Computed values

At the MACE-MPA-0 (machine-learned potential) level, PdRh2O4 (Fd-3m, cubic) shows a bulk elastic modulus of 165 GPa.

At the PET-OMat-S+D3(BJ) (machine-learned potential) level, In2GaAlP4 (P-4m2, tetragonal) shows a bulk elastic modulus of 74 GPa.

According to PET-MAD-S 1.6+D3(BJ) (machine-learned potential), RbCs4I3Br2 (P4/mmm) has a bulk elastic modulus of 14 GPa.

According to PBE+D3(BJ)-ATM, niobium monoarsenide (I41md, tetragonal) has a bulk elastic modulus of 175 GPa. When it is measured, the bulk modulus is 180 GPa (tetragonal, high-pressure XRD).